How well do first-principles methods describe hexagonal Cr2N?

Density. Calculations give 6.99 g/cm³ with DFT-PBEsol, 6.68 g/cm³ with DFT-PBE and 6.896 g/cm³ with DFT (r2SCAN). In the lab it is 6.51 g/cm³ (hexagonal, theoretical).

Volume. Calculations give 9.22 Å³/atom with hybrid DFT (HSE06), 9.675 Å³/atom with DFT-PBE, 9.152 Å³/atom with DFT (LDA), 9.469 Å³/atom with DFT (r2SCAN), 9.413 Å³/atom with r2SCAN+rVV10, 9.605 Å³/atom with r2SCAN-L, 9.294 Å³/atom with PET-OMAD-S (machine-learned potential), 9.346 Å³/atom with MACE-MPA-0 (machine-learned potential), 9.34 Å³/atom with DFT-PBEsol, 9.796 Å³/atom with SevenNet-l3i5 (machine-learned potential), 9.459 Å³/atom with SCAN+rVV10, 9.483 Å³/atom with OFR2, 9.578 Å³/atom with rMS-RPBEl and 9.556 Å³/atom with MS-B86bl. Experiment gives 9.97 Å³/atom (diffraction).

Bulk modulus. Calculations give 203 GPa with DFT-PBE, 315.8 GPa with DFT-PBEsol, 311.3 GPa with DFT (r2SCAN), 265 GPa with MACE-MPA-0 (machine-learned potential) and 332 GPa with hybrid DFT (HSE06). Measurements give 275 GPa (powder, synchrotron X-ray diffraction in a diamond anvil cell).